## Pt3Te2 [R32], +1.5% biaxial strain in the (11-20) plane
DFT-PBEsol results
volume: 21.1 Å³ per atom

## Pt5Co2Ge3Si5 [#160]
DFT-PBEsol results
volume: 15.8 Å³ per atom

## TiZr2Ge6 [#21]
r2SCAN+SOC results
volume: 17.4 Å³ per atom

## SiMnSe4 [#12], under biaxial strain of +0.5% in the (100) plane
rVV10 results
volume: 21.6 Å³ per atom

## MnP-type VS, +1.6% [100] uniaxial strain
DFT-PBEsol results
volume: 13.0 Å³ per atom
lab value: unstrained VS (Pnma): volume = 14.11 Å³/atom (diffraction)

## ZnPt6Mn [#123]
DFT-r2SCAN results
volume: 14.9 Å³ per atom

## YLuPt2In4 [Amm2]
DFT-r2SCAN results
volume: 21.7 Å³ per atom

## Co6FeMn [#139]
PET-OMat-S (machine-learned potential) results
volume: 10.3 Å³ per atom

## ordered Ti0.25Zr0.75S0.25Se1.75 [#156], under biaxial strain of +3.6% in the (0001) plane
r2SCAN+D3(BJ) results
volume: 25.6 Å³ per atom

## Pt2ZnPb2 [P-3m1]
HISS+SOC results
volume: 21.5 Å³ per atom

## PbO2 [#62], under biaxial strain of -0.75% in the (010) plane
DFT-r2SCAN results
volume: 13.3 Å³ per atom
lab value: unstrained PbO2 (P42/mnm): volume = 13.87 Å³/atom (diffraction)

## LiAlSe2 [I-42d], -2.4% uniaxial strain along [100]
DFT-HSE06 results
volume: 22.9 Å³ per atom

## GaBi [I4/m], at 2 GPa
DFT-PBEsol results
volume: 24.4 Å³ per atom

## SiO2 [P21/c], -2.25% biaxial strain in the (100) plane
DFT-PBEsol results
volume: 15.8 Å³ per atom
lab value: unstrained SiO2 (P3221): volume = 12.58 Å³/atom (298 K, diffraction)

## ordered GaSb0.25As0.75 [#8], +3% [001] uniaxial strain
r2SCAN+SOC results
volume: 24.7 Å³ per atom

## YScTi2V2Ir4 [C222], -3% biaxial strain in the (001) plane
DFT-HSE06 results
volume: 17.5 Å³ per atom

## 1T-TiTe2 [#164], under biaxial strain of -3% in the (11-20) plane
r2SCAN+D3(BJ) results
volume: 25.8 Å³ per atom
lab value: unstrained TiTe2 (P-3m1): volume = 26.76 Å³/atom (diffraction)

## Pd2SnSeS2 [#12]
DFT-PBEsol results
volume: 19.3 Å³ per atom

## ZnBe2Mg2Te5 [#160]
DFT-r2SCAN results
volume: 23.0 Å³ per atom

## Mn3Ge [P63/mmc]
SevenNet-0 (machine-learned potential) results
volume: 12.1 Å³ per atom

## LuSe5 [#63]
r2SCAN+D3(BJ) results
volume: 26.7 Å³ per atom

## InBiO3 [#33], -1.6% [010] uniaxial strain
DFT-PBEsol results
volume: 13.9 Å³ per atom
lab value: unstrained InBiO3 (Pna21): volume = 13.99 Å³/atom (diffraction)

## Al2InSc4N7 [#166], under 1.5 GPa
DFT-r2SCAN results
volume: 10.7 Å³ per atom

## TaTi3C2V2 [#25]
MS0 results
volume: 14.2 Å³ per atom

## CsPO2 [P3121]
revM06 results
volume: 22.9 Å³ per atom

## CuCsF6 [#148], under biaxial strain of +0.5% in the (10-10) plane
DFT-PBEsol results
volume: 16.3 Å³ per atom

## CuPdTi2Hf2 [#65], under biaxial strain of -3.6% in the (001) plane
DFT-PBEsol results
volume: 16.4 Å³ per atom

## Ir3Fe [#221]
DFT-PBEsol results
remark: not the ground state; doubtful
volume: 13.1 Å³ per atom

## ordered In3P0.5Sb1.5Bi [#8]
PET-MAD-S 1.6 (machine-learned potential) results
volume: 34.3 Å³ per atom

## C5H8N4O4 [Cc], at 6 GPa
r2SCAN+D3(BJ) results
volume: 7.6 Å³ per atom
lab value: C5H8N4O4 (Cc) at ambient pressure: volume = 9.37 Å³/atom (100 K, diffraction)

## ordered HgMnS0.5Te1.5 [#47]
DFT-PBEsol results
volume: 23.9 Å³ per atom

## Ni7PdPtCo3 [#69]
DFT-PBEsol results
volume: 11.2 Å³ per atom